ScSeCl in #59, cell parameters taken from ScSCl by r2SCAN+D3(BJ) → calculated band gap 1.47 eV
Co2B in Fddd by PBEsol+DMFT → calculated band gap 0.00 eV [expt.: Co2B (I4/mcm): band gap = 0 eV (a metal, no gap)]
NbW3Se7Te in P3m1, +3% uniaxial strain along [1-100], other dimensions held by HSE06+D3(BJ) → calculated band gap 0.00 eV
Mn3SnGe2 in P6/mmm by DFT (r2SCAN) → calculated band gap 0.00 eV
CuPt<sub>4</sub>Co<sub>3</sub> in #123 by PBEsol+DMFT → calculated band gap 0.00 eV
SrTa2P2O11 in Cm by DFT (PBEsol) → calculated band gap 2.94 eV
Rh<sub>4</sub>FeZr in #216 by DFT (PBEsol) → calculated band gap 0.00 eV
AlCu<sub>3</sub>Pt in #44, shear strain of +2.25% between the [001] and [100] directions by DFT (PBEsol) → calculated band gap 0.00 eV
BaScLiSSe2 in Cmcm by hybrid DFT (HSE06) → calculated band gap 2.13 eV
Ga<sub>2</sub>Pt<sub>2</sub>ScMg in #164 by hybrid DFT (HSE06) → calculated band gap 0.00 eV
SnPbO<sub>3</sub> in #148 by hybrid DFT (HSE06) → calculated band gap 4.02 eV [expt.: SnPbO3 (Fd-3m): band gap = 2.8 eV (powder, UV-vis diffuse reflectance)]
Y<sub>8</sub>ON in #5, (010) in-plane biaxial strain of +3% by DFT (PBEsol) → calculated band gap 0.00 eV
NbTi<sub>3</sub>Si<sub>2</sub> in #42 by OFR2 → calculated band gap 0.00 eV
Zn<sub>2</sub>CdO<sub>3</sub> in #156 by hybrid DFT (HSE06) → calculated band gap 1.17 eV
InIrCa<sub>2</sub>O<sub>6</sub> in #12, cell parameters taken from Sr<sub>2</sub>IrInO<sub>6</sub> by DFT (PBEsol) → calculated band gap 0.00 eV
MnMg<sub>2</sub>N<sub>3</sub> in #2 by DFT (r2SCAN) → calculated band gap 0.74 eV